| Formula | Space group | System | Method | Remark | Result | observed |
|---|---|---|---|---|---|---|
| Zn7SeTe6 | No. 160 | - | HSE | - | calculated smallest direct gap 1.699 eV | - |
| LiInS | Cmcm | - | r²SCAN | - | lowest optical phonon at the zone centre (negative if imaginary) 11.40 cm⁻¹ | - |
| AgPdY2 | No. 123 | - | BEEF-vdW | - | resistivity times mean free path, ρλ (in the basal plane) 9.512 10⁻¹⁶ Ω m²; resistivity times mean free path, ρλ (along c) 10.07 10⁻¹⁶ Ω m² | - |
| SnSi6C | No. 156 | - | r²SCAN | - | lattice constant a 3.751 Å; lattice constant c 12.63 Å; density 3.229 g/cm³; mean distance to the nearest neighbour 2.281 Å | - |
| ordered In0.2Al0.8N | No. 82 | - | evGW0@r2SCAN | - | calculated band gap 4.5 eV | In0.2Al0.8N (alloy, P63mc): band gap = 4.44 eV (film, in the basal plane, 300 K, spectroscopic ellipsometry) |
| CrMgBa2O6 | No. 139 | on the lattice of Sr2MgCrO6 | OFR2 | - | calculated smallest direct gap 0.593 eV | - |
| Ca2AsN3 | No. 36 | - | GGA-PBEsol | - | static dielectric constant 12 | - |
| HgNa2Rb2As2 | No. 166 | - | DFT-LDA | - | elastic constant C11 29.36 GPa; elastic constant C12 11.04 GPa; elastic constant C13 13.81 GPa; elastic constant C33 53.16 GPa; elastic constant C44 -0.26 GPa | - |
| GaAl2N2As | No. 156 | - | r²SCAN | - | density of states within about 0.2 eV of the Fermi level 0.149 states/eV per atom | - |
| SrPdSn3 | Fmm2 | - | HISS | - | volume 26 Å³/atom | SrPdSn3 (I4mm): volume = 25.77 Å³/atom (diffraction) |
| Sn2CdZnLa3 | No. 44 | - | GGA-PBEsol | - | volume 29 Å³/atom | - |
| ThCs2Br2I4 | No. 12 | - | PET-MAD-S 1.6 (machine-learned potential) | without LO-TO splitting | highest zone-center phonon 182 cm-1 | - |
| ordered In0.5Ga0.5S0.5Se0.5 | No. 160 | -2% biaxial strain in the (0001) plane | HSE06+D3(BJ) | - | calculated smallest direct gap 1.956 eV | - |
| Al2ZnW | No. 119 | at 15 GPa | MS2 | - | density of states within about 0.2 eV of the Fermi level 0.122 states/eV per atom | - |
| InHgRbBr6 | No. 149 | - | r2SCAN+D3(BJ)-ATM | - | lowest optical phonon at the zone centre (negative if imaginary) 25.95 cm⁻¹; mean electronic relative permittivity 3.312; long-wavelength refractive index (mean over directions) 1.820 | - |
| RhMgSb | No. 216 | - | PBEsol+DMFT | - | largest lasting moment of a d shell in the paramagnet 0.036 μB; largest instantaneous moment of a d shell 1.049 μB; mass enhancement of the quasiparticles 1.068 | - |